First-principles data

Compound  Space group  Case  Theory  Computed minimum direct energy gap [eV]  experiment
SrBaOSe  P4/mmm  pressure: 4 GPa  DFT-HSE06  2.869  -
Ge2N2O  Cmc21  -3% biaxial strain in the (010) plane  HSEsol  4.427  -
LaBO3  Pnma  -  DFT-PBEsol  4.766  -
MoWSe4  Pmma  -1% biaxial strain parallel to (100)  vdW-DF-cx  1.069  unstrained MoWSe4 (alloy, P63/mmc): smallest direct gap 1.6 eV (80 K, reflectance)
Bi4Mg4SrBa  P-3m1  uniaxial strain ε = -1.2% along [1-100]  HSE06@PBE  0.972  -
Na2HCl  R-3m  -2.4% biaxial strain in the (0001) plane  PBEsol+D3(BJ)  4.239  -
AlScN2  Pna2_1  -1.5% biaxial strain parallel to (100)  DFT-PBEsol  2.312  -
Ge2Y2Te5  P-3m1  -  DFT-HSE06  1.324  -
Al4AsSb3  I-42m  +1.2% biaxial strain in the (001) plane  PBE0@PBE  2.103  -
Ga3Al2As2Sb3  Imm2  -  HSE06@PBE  0.968  -
MoW2O9  Cmmm  -1.5% biaxial strain parallel to (010)  HSE06@PBE  2.621  -
ZnMg2Cl6  C2/m  +2% biaxial strain parallel to (001)  HSE06@PBE  5.908  -
In6Se5S  -  freestanding sheet, biaxially strained in plane by -2.4%  DFT-PBEsol  2.037  -
ReO3-type WO3  -  (110) biaxial strain, ε_∥ = +2%, ε_⊥ = 0  PBE0@PBE  3.656  unstrained WO3 (P21/c): smallest direct gap 3.5 eV (direct optical gap, photoelectrochemical)
y-Y2Si2O7  -  uniaxial strain ε = +1% along [100]  HSE06@PBE  7.162  -
2H-InAgO2  P6_3/mmc  -1% biaxial strain parallel to (0001)  HSE06@PBE  2.319  unstrained InAgO2 (3-layer polytype, R-3m): smallest direct gap 3.0 eV (powder, diffuse reflectance)